Compound, Space group, Case, lab value, Method, Volume [Å³/atom]
NaSi2B12O5, C2/m, -, -, r2SCAN+rVV10, 8.9
CuMn2F6, C2/m, -, -, r2SCAN+U, 12.2
yttrium zinc germanide (Y₂ZnGe), No. 63, -, -, DFT (r2SCAN), 22.0
K2Ag2F9, C2/m, -, -, DFT (r2SCAN), 15.7
W₂Re₂Os₂BeB₂, No. 60, -, -, DFT (r2SCAN), 11.8
potassium copper phosphide (KCu₂P), No. 129, -, -, HSEsol, 21.8
lithium nickel iron oxide (Li₃NiFeO₅), No. 5, -, -, DFT (r2SCAN), 8.3
barium zinc germanide (BaZn₂Ge₄), No. 139, -, -, DFT (PBE), 24.9
KCu3Se3, Fmmm, -, -, r2SCAN+rVV10, 22.2
mercury cadmium oxide (Hg₄CdO₄), No. 12, -, -, r2SCAN+rVV10, 16.7
Cu3Au-type Ni₃Sn, -, -, volume = 13.03 Å³/atom (diffraction), DFT (r2SCAN), 12.5
lithium nickel tungsten oxide (Li₂NiW₂O₈), No. 2, -, volume = 10.34 Å³/atom (diffraction), r2SCAN+U, 10.3
PmBi intermetallic, No. 216, NM calculation, -, DFT (r2SCAN), 46.5
sodium manganese tin sulfide (NaMnSn₂S₆), No. 149, -, -, DFT (PBE), 24.1
Y2Pd3Si2, Pbam, -, -, DFT (r2SCAN), 17.9
platinum(IV) selenide (PtSe₂), No. 164, -, volume = 20.18 Å³/atom (diffraction), DFT (r2SCAN), 23.3
BiCu2O4, I41/a, -, -, DFT (r2SCAN), 11.6
Ti2NbPb, P42/mmc, -, -, DFT (r2SCAN), 18.9
Li₃TeF, No. 221, -, -, DFT (r2SCAN), 14.8
potassium cobalt fluoride (K₃Co₄F₁₃), No. 139, -, -, DFT (r2SCAN), 12.7
Cl2O, I41/amd, -, -, r2SCAN+D4, 21.7
NaScPb, F-43m, -, -, DFT (r2SCAN), 29.2
NaTl2, I4/mmm, -, -, DFT (r2SCAN), 28.0
manganese(II) chromate (MnCrO₄), No. 13, -, "MnCrO4 (Cmcm): volume = 12.84 Å³/atom (298 K, diffraction)", r2SCAN+U, 10.3